Formula & Symmetry & Case & Method & Result & measured \\
\hline
Heusler MnRu2Sb & - & - & hybrid DFT (HSE06) & formation enthalpy -0.39 eV/atom & - \\
cubic LaCoZn3 & Pm-3m & - & SevenNet-l3i5 (machine-learned potential) & average volume per atom 19.3 A^3/atom & - \\
monoclinic Te2O2SeS & Pm & ε_biax = -1% in the (001) plane & CAM-B3LYP & calculated Eg^dir 5.175 eV; median optical excitation energy 7.809 eV & - \\
hexagonal uranium trioxide & P6/mmm & - & hybrid DFT (HSE06) & calculated Eg^dir 1.837 eV; median optical excitation energy 5.103 eV & UO3 (P21): band gap 2.17 eV (experimental value quoted from Idriss) \\
triclinic C18H10F2N2O4 & P-1 & at 2 GPa & rVV10 & mean density of states in a window of roughly ±0.4 eV centred on EF 0.082 states/eV per atom & - \\
tetragonal Ti3Ni2Zn & P4/mmm & - & PET-OMat-S (machine-learned potential) & minimum optical phonon frequency ω_min at the Γ point (imaginary modes negative) 95.56 cm⁻¹ & - \\
tetragonal AgTiPt6 & P4/mmm & - & DFT (r2SCAN) & formation enthalpy -0.51 eV/atom & - \\
cubic ErNiAs & F-43m & - & PBEsol+U+SOC & magnetic moment 0.95 μB/atom & - \\
Rb4F3Br & Pmmm & - & DFT (LDA) & electron band mass 0.44 m_e & - \\
tetragonal BaLuCuCoO5 & P4mm & - & rSCAN & mean density of states in a window of roughly ±0.2 eV centred on EF 0.267 states/eV per atom; spin polarization around the Fermi energy -43.76 %; largest on-site spin moment 2.893 μ_B & - \\
trigonal K2PdNiH6 & P-3m1 & - & BLYP & calculated band gap Eg 0.00 eV & - \\
monoclinic BeCd2SSe2 & Cm & - & DFT (r2SCAN) & transverse sound velocity vt of the polycrystalline aggregate 2.170 km/s; elastic Debye temperature θD 253.7 K & - \\
FeCo2Pb & Fm-3m & on the lattice of FeCo2Ga & HISS & magnetic moment 1.50 μB/atom & - \\
cubic Pd3Cd & Pm-3m & at the lattice parameters of Pd3In & r2SCAN-L & calculated band gap Eg 0.00 eV & - \\
SrMgAuSi2 & I-4m2 & - & DFT (r2SCAN) & a-axis lattice constant 4.335 Å; c-axis lattice parameter 10.87 Å; calculated density 5.934 g/cc; ⟨dNN⟩ 2.665 Å & - \\
tetragonal CaNi2AlSi & I-4m2 & - & DFT (PBEsol) & mean density of states in a window of roughly ±0.2 eV centred on EF 0.562 states/eV per atom & - \\